Calculated properties

elpasolite ScNaK2F6 (Fm-3m) / HSE06+D3 / calculated minimum direct band gap: 9.27 eV / calculated density: 2.92 g/cc / energy relative to competing phases: 6 meV/atom
Cs2HgS2 (Ibam) / DFT-HSE06 / calculated minimum direct band gap: 2.81 eV
HfHgS3 (C2/m) / DFT-HSE06 / calculated minimum direct band gap: 1.85 eV
potassium tetrabromozincate (P21/m) / r2SCAN+rVV10 / calculated minimum direct band gap: 4.27 eV
trigonal cesium bismuth bromide / DFT-HSE06 / calculated minimum direct band gap: 3.14 eV; vs measured: optical gap = 2.84 eV (spectroscopic ellipsometry)
Bi2ClF (C2/m) / DFT-HSE06 / calculated minimum direct band gap: 0.82 eV
HfSeS (P3m1) / DFT-HSE06 / calculated minimum direct band gap: 2.42 eV
Ruddlesden-Popper Sr2TiO4 (I4/mmm) / DFT-HSE06 / calculated minimum direct band gap: 3.72 eV
PtRb2P2 (Cmcm) / DFT-HSE06 / calculated minimum direct band gap: 1.54 eV
AlSrSiH (P3m1) / DFT-HSE06 / calculated minimum direct band gap: 1.73 eV
Li2Rb2GeO4 (P-1) / DFT-HSE06 / calculated minimum direct band gap: 5.31 eV / calculated density: 3.92 g/cc / energy relative to competing phases: -26 meV/atom
RbBrO3 (R3m) / DFT-HSE06 / calculated minimum direct band gap: 5.40 eV
NiK2F5 (P4/mmm) / r2SCAN+U / calculated minimum direct band gap: 1.80 eV
SnNaP (P63mc) / DFT-HSE06 / calculated minimum direct band gap: 1.73 eV
phosphorus triiodide (P63cm) / rev-vdW-DF2 / calculated minimum direct band gap: 1.65 eV
monoclinic dicopper tin trisulfide / DFT-HSE06 / calculated minimum direct band gap: 0.59 eV
Na9K10Cl19 (C2/m) / DFT-HSE06 / calculated minimum direct band gap: 6.36 eV
HgRb6Se4 (P63mc) / DFT-HSE06 / calculated minimum direct band gap: 2.19 eV / calculated energy gap including spin-orbit interaction: 2.11 eV
BiNbO4 (C2/c) / DFT-HSE06 / calculated minimum direct band gap: 3.86 eV / calculated energy gap including spin-orbit interaction: 3.47 eV / calculated density: 7.75 g/cc / energy relative to competing phases: 29 meV/atom; vs measured: BiNbO4 (phase not stated): band gap = 2.6 eV, density = 7.297 g/cm³ (from XRD lattice parameters); BiNbO4 (P-1): optical gap = 3.36 eV (at an unstated temperature, by diffuse reflectance, on a polycrystal)
La3O4Br (P4/mmm) / DFT-HSE06 / calculated minimum direct band gap: 4.19 eV
elpasolite CLLC (Fm-3m) / r2SCAN+rVV10 / calculated minimum direct band gap: 5.23 eV
sodium hydrogen selenide (R3m) / DFT-HSE06 / calculated minimum direct band gap: 3.61 eV
K3Na(S2O3)2 (P-3m1) / DFT-HSE06 / calculated minimum direct band gap: 5.09 eV / calculated density: 2.12 g/cc / energy relative to competing phases: 68 meV/atom
Mo2BiKO8 (I222) / DFT-r2SCAN / calculated minimum direct band gap: 2.79 eV
tin(II) telluride (Cmc21) / DFT-HSE06 / calculated minimum direct band gap: 1.04 eV; vs measured: SnTe (NaCl type, Fm-3m): band gap = 0.18 eV (300 K)
TlTeO2F (Cm) / DFT-HSE06 / calculated minimum direct band gap: 3.64 eV
barium calcium carbonate (R-3) / DFT-PBEsol / calculated minimum direct band gap: 4.88 eV
Zn3LiBO5 (P1) / DFT-r2SCAN / calculated minimum direct band gap: 2.86 eV
TaSr2O3N (Immm) / DFT-HSE06 / calculated minimum direct band gap: 1.83 eV / calculated energy gap including spin-orbit interaction: 1.81 eV / calculated density: 6.78 g/cc / energy relative to competing phases: 46 meV/atom
AlSeBr (Pnma) / DFT-HSE06 / calculated minimum direct band gap: 4.06 eV
KAlBr4 (Pnna) / DFT-HSE06 / calculated minimum direct band gap: 5.38 eV
LiNbO3-type zinc metagermanate / DFT-HSE06 / calculated minimum direct band gap: 3.72 eV / calculated density: 6.53 g/cc / energy relative to competing phases: 110 meV/atom